Hg₂Zn₄S₃Se₃ (No. 156), -1% uniaxial strain parallel to [0001]
functional: HSE06
computed minimum direct band gap: 1.536 eV
strain-induced change in total energy: 0.689 meV atom⁻¹
uniaxial stress (+ tensile, − compressive): -0.932 GPa

CaSiPAs (No. 24)
functional: r²SCAN
computed minimum direct band gap: 1.798 eV

Mg₂Zn₃S₂Se₃ (No. 160)
functional: r2SCAN50
computed minimum direct band gap: 5.366 eV

CdI2-type hafnium disulphide, at 1 gigapascals
functional: HSE06+D3(BJ)
computed minimum direct band gap: 2.717 eV

KLaO₂ (No. 166), at 7.5 gigapascals
functional: PBE0@PBE
computed minimum direct band gap: 5.943 eV

defect chalcopyrite cadmium indium telluride (No. 82), at 1 gigapascals
functional: GLLB-SC
computed minimum direct band gap: 1.659 eV
measured: CdIn2Te4 (I-4) at ambient pressure: smallest direct gap = 1.25 eV (293 K, unpolarized, optical absorption)

Ba₂ScBiO₆ (No. 148), biaxial ε∥ = -2%, (0001) plane
functional: mBEEF
computed minimum direct band gap: 2.405 eV

HgZnSe2 (Pmn21)
functional: HISS
computed minimum direct band gap: 1.210 eV

trigonal Se (P3121), +2% uniaxial strain along [0001]
functional: r2SCANh
computed minimum direct band gap: 1.479 eV
measured: unstrained Se (P3221): smallest direct gap = 1.95 eV (at an unstated temperature)

BaSeSO₆ (No. 146), +1.6% (0001) biaxial strain, out-of-plane dimension fixed
functional: HSE06+D3
remark: doubtful: a control may not isolate what it is meant to, or may not be quite as described
computed minimum direct band gap: 5.526 eV
strain-induced change in total energy: 1.230 meV atom⁻¹
average in-plane stress (σxx + σyy)/2 (tensile > 0): 0.965 GPa

Pb₂Zn₂Se₃Te (No. 5)
functional: GGA-PBEsol
computed minimum direct band gap: 1.213 eV

Sc₂InAlN₄ (No. 166), biaxial ε∥ = -0.75%, (0001) plane
functional: r2SCAN+rVV10
computed minimum direct band gap: 2.438 eV

Lu₂OSeF₂ (No. 166)
functional: HSE06
computed minimum direct band gap: 3.817 eV

Sc₂AlN₃ (No. 139), biaxial ε∥ = -1%, (001) plane
functional: PBE0
computed minimum direct band gap: 2.172 eV

BiCuSeO (No. 129), +1.5% (001) biaxial strain, out-of-plane dimension fixed
functional: HSE06
computed minimum direct band gap: 1.147 eV

Sc₄GaN₅ (No. 71)
functional: LDA
computed minimum direct band gap: 0.681 eV